When alpha-Ta₂C(101̄0) (film 10.8 angstroms in thickness) is calculated with PBE, the work function is 3.66 eV. In experiments on AlGaO3 (alloy, R-3c), the band gap is 6.45 eV (film, XPS energy-loss onset). We ran PBE on AlGaO₃(112̄0) [R3̄] (film 7.4 angstroms in thickness) and found that its theoretical smallest direct gap is 2.202 eV. We ran PET-MAD-S 1.6 (machine-learned potential) on CdSb₄(010) [P2₁/c] (film 12.1 angstroms in thickness) and found that its surface energy is 0.42 J/m2. When Ta₂O₅ [Cmmm] is calculated with r2SCAN, the lattice constant a is 3.845 Å, the lattice constant b is 13.06 Å and the lattice constant c is 3.865 Å.